compound & space group & case & experiment & functional & remark & result \\
\hline
Fe$_{7}$Pt$_{8}$Ni & Cmmm, No. 65 & - & - & AM05 & - & calculated band gap 0.00 eV \\
NbFeCoSi & F-43m, No. 216 & +3% strain applied along the [110] axis & - & CHGNet 0.3.0 (machine-learned potential) & - & volume 12.6 Å3/atom \\
h-ScN & - & starting prototype: wurtzite & ScN (Fm-3m): volume = 11.39 Å³/atom (diffraction) & DFT (PBEsol) & - & volume 13.2 Å3/atom \\
TaV6N7 & R-3 & - & - & rev-vdW-DF2 & doubtful: it includes the strain energy of another functional's geometry & formation enthalpy -1.19 eV/atom \\
YFeSi & P4/nmm, No. 129 & - & - & DFT (PBEsol) & - & volume 17.1 Å3/atom \\
ScSb3Se4Te2 & R3m & - & - & PET-OMat-S+D3(BJ) (machine-learned potential) & - & formation enthalpy -0.51 eV/atom \\
ordered Hg$_{0.5}$Mg$_{0.5}$S & P3m1, No. 156 & -1% strain applied along the [0001] axis & - & BLYP & - & volume 26.6 Å3/atom \\
tetragonal GeS2 & I-42d & - & volume = 22.88 Å³/atom (diffraction) & RPBE+D3 & - & volume 24.0 Å3/atom \\
LuTaO$_{4}$ & Cmmm, No. 65 & - & - & DFT (PBEsol) & without LO-TO splitting & top zone-centre optical mode 808 cm^-1 \\
La$_{2}$FeAlO$_{6}$ & I4/m, No. 87 & biaxially strained by -3% in the (110) plane & - & DFT (PBE) & doubtful: the cells may be in different spin or electronic states, so their differences needn't come from the stated change & volume 10.9 Å3/atom \\
Heusler ZrCu2Al & Fm-3m & - & - & MS2 & - & N(E) within ~0.2 eV of E$_{F}$ 0.307 states/eV per atom; average electron speed at the Fermi level 7.309 10⁵ m/s \\
fcc Ti & - & - & - & DFT-LDA & - & N(E) within ~0.2 eV of E$_{F}$ 1.756 states/eV per atom; average electron speed at the Fermi level 3.407 10⁵ m/s \\